* anatase-type ZrO2 in I41/amd, -2% biaxial strain in the (110) plane: PBE computed smallest direct gap 4.049 eV; vs measured: unstrained ZrO2 (monoclinic, P21/c): smallest direct gap = 5.3 eV (electron energy loss spectroscopy)
* ordered In$_{0.5}$Al$_{0.5}$Sb in No. 115, at 2 gigapascals: PBEsol computed smallest direct gap 0.970 eV
* ordered WSe$_{0.5}$Te$_{1.5}$ in No. 156, -0.8% equibiaxial strain in (0001): GW (G₀W₀@LDA) computed smallest direct gap 1.385 eV
* Cd$_2$BiTaO$_6$ in No. 148, -2% equibiaxial strain in (0001): PBEsol computed smallest direct gap 2.083 eV